When hexagonal WSi2 (space group P6_222) (calculated at 300 K) is calculated with r2SCAN meta-GGA, the κ_L along a is 13 W/mK, the lattice thermal conductivity along the b axis is 13 W/mK and the LTC along the c-axis is 18 W/mK. In the lab, WSi2 (I4/mmm) shows a thermal conductivity of 46 W/(m K) (298 K). In the lab, WSi2 (tetragonal, I4/mmm) shows a thermal conductivity of 0.48 W/(cm K). When hawleyite (CdS) (calculated at 300 K) is calculated with r2SCAN meta-GGA, the κ_L is 15 W/mK, the lattice thermal conductivity without isotope scattering is 16 W/mK, the lattice thermal conductivity at a crystallite size of 100 nm is 6.3 W/mK, the lattice component of thermal diffusivity is 9.8 mm²/s, the constant-volume heat capacity is 1.52 MJ/(m³ K) and the anharmonic phonon line width in % of frequency (heat-capacity-weighted average) is 0.80. Experimentally, CdS (P63mc) has a thermal conductivity of 20 W/(m K) (283 K, handbook value).